At the HSE06 level, sulvanite copper niobium sulfide in P-43m, no. 215 (structure from r2SCAN relaxation) shows a computed min. direct gap of 3.11 eV.
At the HSEsol level, Yb2CdS4 in Fd-3m shows a computed min. direct gap of 1.98 eV. As measured, it has a band gap of 2.4 eV (powder, 300 K, optical).
According to HSE06+D3, BaTe4O9 in C2/c, no. 15 has a computed min. direct gap of 4.42 eV.
At the HSE06 with spin-orbit coupling level, TlTaS3 in Pnma (on the r2SCAN structure) shows a computed min. direct gap of 1.12 eV. Experimentally, it has a band gap of 0.78 eV (chain structure of edge-sharing double octahedra, powder, optical measurement).
According to DD-RSH-CAM, B4C in Cm (on the r2SCAN structure) has a computed min. direct gap of 4.37 eV. In the lab, B4C (R-3m) shows a band gap of 2.09 eV (optical measurements).
At the HSEsol level, paraelectric antimony sulphoiodide in Pnma, no. 62 shows a computed min. direct gap of 2.34 eV. In experiments on it, the smallest direct gap is 1.88 eV (paraelectric, along c, 298 K, E parallel to c, absorption edge).
At the HSE06+D3 level, perovskite YTiO3 shows a computed min. direct gap of 2.14 eV. Experiment gives YTiO3 (Pnma) a band gap of 1.0 eV (Mott gap, approximate).
At the RPBE level, copper diphosphide (CuP2) in P2_1/c, no. 14 shows a computed min. direct gap of 0.89 eV.
According to HSEsol, hexagonal nickel sulphide has a computed min. direct gap of 2.33 eV.
According to r2SCAN+rVV10, pyrite-type ruthenium diselenide has a computed min. direct gap of 0.78 eV.
At the HSE06 level, cubic double perovskite barium zinc tungstate shows a computed min. direct gap of 4.63 eV.
At the HSE06+D3 level, Ce3Ga3Ge2O10S3 in P-62c, no. 190 shows a computed min. direct gap of 3.16 eV.